Simulation summary

Rh in Fm-3m; PBEsol; DOS near EF (about ±0.4 eV) 1.350 states/eV per atom; Drude ħω_p (rms average over x, y and z) 10.22 eV; direction-averaged ρλ 3.222 10⁻¹⁶ Ω m²; vs observed: plasma energy = 5.19 eV (from infrared Drude fit, optical); Rh (Fm-3m): product of resistivity and mean free path = 4.5 10⁻¹⁶ Ω m² (film, by Fuchs' model, Fuchs-Sondheimer fit of resistivity against thickness)
HfMn2 in P63/mmc, #194; PBE; DOS near EF (about ±0.4 eV) 1.211 states/eV per atom; spin polarization near the Fermi level 15.50 %; largest atomic spin magnetic moment 0.886 μB
VTaNbC3 in P3m1, #156, Ti_Nb center, 1 out of 4; PBEsol (remark: doubtful: the cells may differ in a second way, such as a distortion that only some of them made, so their differences needn't come from the stated change); DOS near EF (about ±0.4 eV) 0.374 states/eV per atom
ordered Mo0.5W0.5Co2 in F-43m, #216, Mn_Co center, with 6.25% manganese; PBEsol; DOS near EF (about ±0.4 eV) 1.521 states/eV per atom; spin polarization near the Fermi level -9.67 %; largest atomic spin magnetic moment 1.299 μB
FePtNi6 in P4/mmm, #123; PBE; DOS near EF (about ±0.4 eV) 1.182 states/eV per atom; spin polarization near the Fermi level -49.47 %; largest atomic spin magnetic moment 2.818 μB
ordered Hf0.25Zr0.75 in P63/mmc, #194; PBEsol; DOS near EF (about ±0.4 eV) 1.012 states/eV per atom
NbW2MoSe8 in Pmm2, #25; GFN1-xTB (tight binding); DOS near EF (about ±0.4 eV) 0.306 states/eV per atom
ZrTiGeSi3 in C2; PBEsol; DOS near EF (about ±0.4 eV) 0.362 states/eV per atom
LaPd2Si2 in I4/mmm, #139, Al_Si center, 25% Al-doped, under +1.5% (001) epitaxial strain; WC; DOS near EF (about ±0.4 eV) 0.612 states/eV per atom
HfVS4, sheet; r2SCAN+rVV10; DOS near EF (about ±0.4 eV) 0.362 states/eV per atom; spin polarization near the Fermi level 92.62 %; largest atomic spin magnetic moment 1.210 μB
molybdenum mononitride in P63/mmc, #194; RPBE; DOS near EF (about ±0.4 eV) 0.427 states/eV per atom
TaMoN2 in P-3m1, #164, Ta_Mo× center, periodic cell with 36 atoms; PBE; DOS near EF (about ±0.4 eV) 0.376 states/eV per atom
rock salt tantalum(IV) carbide in Fm-3m, #225, H_i× center, periodic cell with 32 atoms; PBEsol; DOS near EF (about ±0.4 eV) 0.289 states/eV per atom
NiPtCo2Al8 in P422, #89; r2SCAN; DOS near EF (about ±0.4 eV) 0.443 states/eV per atom; mixing energy relative to PtCoAl4 and NiCoAl4 in the I422 structure -2.727 meV per atom
ZrMn4Al8 in I4/mmm, #139, Ga_Al center (14-fold site), with 12.5% gallium; LDA; DOS near EF (about ±0.4 eV) 0.695 states/eV per atom
HfNbCN in R3m, #160, O_i× center, periodic cell with 28 atoms; LDA; DOS near EF (about ±0.4 eV) 0.302 states/eV per atom
ordered Mg0.5Zn0.5Se in P4/mmm, #123, Te_Se center (next to 4 Mg and 2 Zn), 1 out of 16; PBEsol; DOS near EF (about ±0.4 eV) 0.126 states/eV per atom
In3NPAs in P3m1, #156, Si_As center, 1 out of 9; PBEsol; DOS near EF (about ±0.4 eV) 0.122 states/eV per atom
KNa4Ba in P-6m2, #187; PBEsol; DOS near EF (about ±0.4 eV) 0.756 states/eV per atom
LaYNi2C4 in Pmm2, #25; r2SCAN; DOS near EF (about ±0.4 eV) 0.342 states/eV per atom
In2GaP2Bi in P3m1, #156, biaxially strained by -1% in the ordered crystal's own (0001) plane; LDA (VWN); DOS near EF (about ±0.4 eV) 0.078 states/eV per atom
HfTiVN3 in P3m1, #156, Va_Hf× center, periodic cell with 24 atoms; r2SCAN; DOS near EF (about ±0.4 eV) 0.395 states/eV per atom
cobalt disilicide in I4/mmm, #139, Sn_Si center, biaxial ε∥ = -1.2% on (001), doping level 1/16; PBEsol; DOS near EF (about ±0.4 eV) 0.367 states/eV per atom
Nb3SnS8, sheet; PBEsol; DOS near EF (about ±0.4 eV) 0.463 states/eV per atom; average in-plane Young's modulus of the sheet 68.23 N/m
MoVS2Se2 in P-6m2, #187, I_S center, 1 out of 8; PBE+D3(BJ) (remark: doubtful); DOS near EF (about ±0.4 eV) 0.372 states/eV per atom
TiWV2Ge8 in C222, #21; PBE; DOS near EF (about ±0.4 eV) 0.564 states/eV per atom; mixing energy relative to TiVGe4 and WVGe4 in the F222 structure -1.301 meV per atom
tetragonal tungsten silicide, Ga_Si center, 1 out of 18; PBEsol (remark: doubtful); DOS near EF (about ±0.4 eV) 0.169 states/eV per atom
MoRu2Co in P4/mmm; vdW-DF-cx; DOS near EF (about ±0.4 eV) 0.917 states/eV per atom
YB2C2 in P4/mbm, #127, Ti_Y center, 1 out of 8; PBE; DOS near EF (about ±0.4 eV) 0.178 states/eV per atom
AgCuAl in P3m1; optB88-vdW (remark: doubtful: the k-mesh, or the interpolation on it, may be too coarse); DOS near EF (about ±0.4 eV) 0.299 states/eV per atom
ordered Sn0.4Si0.6 in C2/m, #12, P_Sn center (next to 1 Si and 3 Sn), 1 out of 12; PBEsol; DOS near EF (about ±0.4 eV) 0.166 states/eV per atom
rhombohedral elemental antimony in R-3m, #166, Va_Sb× center, periodic cell with 32 atoms; PBEsol; DOS near EF (about ±0.4 eV) 0.364 states/eV per atom